First-principles data

crystal & symmetry & case & observed & method & remark & result \\
\hline
BaNb6AgO9 & Pmm2, #25 & intermediate pair & - & HSE06 hybrid DFT & doubtful: it includes the strain energy of another functional's geometry & E_int of the pair (< 0 for attraction) -0.336 eV \\
Ag2CdSiSeTe3 & Cm & (010) surface, 13.1 Å film & - & HISS+SOC & - & ionization potential (IP) 5.9 eV \\
RbAgInCl6 & C2, #5 & He_i^0 center, 27-site supercell, all Δμ = 0 relative to the elemental phases & - & HSE06 hybrid DFT & doubtful: it includes the strain energy of another functional's geometry & energy of formation 0.1 eV \\
Au4InPbSb2 & Fmmm, #69 & - & - & HSE06 hybrid DFT & - & density of electronic states g(E) within roughly 0.4 eV on either side of the Fermi level 0.375 states/eV per atom \\
Ti4Pd4Zn & I4/mmm & - & - & r2SCAN meta-GGA & - & density of electronic states g(E) within roughly 0.2 eV on either side of the Fermi level 0.832 states/eV per atom \\
AuHS & Aem2, #39 & S_Au^0 center, 48-atom simulation cell & - & r2SCAN+D3(BJ) & - & average outward relaxation of the first-neighbor shell around the defect 0.097 Å; maximum displacement of a host atom from its unrelaxed position 0.149 Å \\
UNiSb2 & P4/nmm, #129 & (100)-oriented surface, film 8.6 angstroms in thickness & - & vdW-DF2 & doubtful: it includes the strain energy of another functional's geometry & surface formation energy 0.6 J/m^2 \\
alpha-iron disilicide & - & (110)-oriented surface, film 11.4 angstroms in thickness & FeSi2 (Cmce): work function 4.7 eV (film, ultraviolet photoelectron spectroscopy) & optB86b-vdW & - & E_vac − EF 5.0 eV \\
Sc5ZrSb6 & C2/m & - & - & DFT (PBEsol) & - & E_f -0.9 eV/atom \\
Cu4Al3 & R-3, #148 & Al_Cu^0 center (next to 6 Al and 8 Cu), 28-atom supercell, Cu-rich conditions & - & HSE06 hybrid DFT & doubtful: it includes the strain energy of another functional's geometry & energy of formation 1.5 eV \\
Ag5Cu4 & P-3m1, #164 & - & - & DFT (PBEsol) & without LO-TO splitting & highest-frequency Γ mode without LO–TO splitting 258 cm-1 \\
MgNbCo2 & Fm-3m, #225 & (110)-oriented surface, film 10.6 angstroms in thickness & - & DFT (PBEsol) & - & magnetic moment per atom 0.0 μB/atom \\
Y3PtGa3Sn2 & P-62m, #189 & (10-10)-oriented surface, film 12.5 angstroms in thickness & - & SG4 & - & E_vac − EF 3.3 eV \\
Li2BaAs2 & I4/mmm & - & - & vdW-DF-cx & - & Voigt–Reuss–Hill shear modulus 36.38 GPa; Young's modulus E in the Hill approximation 84.12 GPa; νH 0.156; polycrystalline longitudinal elastic wave velocity vl 4.439 km s⁻¹; shear sound speed (polycrystalline) 2.834 km s⁻¹; Debye temperature (elastic) 330.6 K \\
B20 ruthenium monosilicide & - & Au_Si center, site fraction 1/16 & - & HSE06 hybrid DFT & doubtful: it includes the strain energy of another functional's geometry & substitution energy 4.7 eV \\
hexagonal perovskite rubidium cobalt trichloride & - & (11-20)-oriented surface, film 10.4 angstroms in thickness & - & HSE06 hybrid DFT & doubtful: the reference from which the result counts may be unsound & surface formation energy 0.1 J/m^2 \\
BaIn4Ga3 & P4/mmm & Rb substituting for Ba, 1 in 4 & - & PET-OMat-S (machine-learned potential) & - & substitution energy 1.2 eV \\
BaSrRh6Zn4 & P6/mmm, #191 & - & - & HSE06 hybrid DFT & - & atomic volume 18 A^3/atom \\
Cu6TaVTe8 & P-4m2, #115 & - & - & MACE-MPA-0 (machine-learned potential) & - & E_f -0.3 eV/atom \\
Ti3Pd5 & P4/mmm, #123 & - & - & AM05 & - & density of electronic states g(E) within roughly 0.4 eV on either side of the Fermi level 0.788 states/eV per atom \\
Cs2ReFBr5 & I4mm & - & - & optPBE-vdW & not the ground state; doubtful & orientationally averaged effective hole mass (harmonic average) 3.112 m0 \\
Hf3VC2As2 & P3m1, #156 & - & - & DFT (PBEsol) & - & density of electronic states g(E) within roughly 0.4 eV on either side of the Fermi level 0.438 states/eV per atom \\
WMoS3Te & Pm, #6 & - & - & rev-vdW-DF2 & - & orientationally averaged effective hole mass (harmonic average) 1.004 m0 \\
Cr2As & P4/nmm, #129 & (001)-oriented surface, film 18.7 angstroms in thickness & - & PBEsol+DMFT & - & largest lasting magnetic moment of any d shell in the paramagnetic regime 2.051 μ_B; largest instantaneous d-shell moment m_inst 2.730 μ_B \\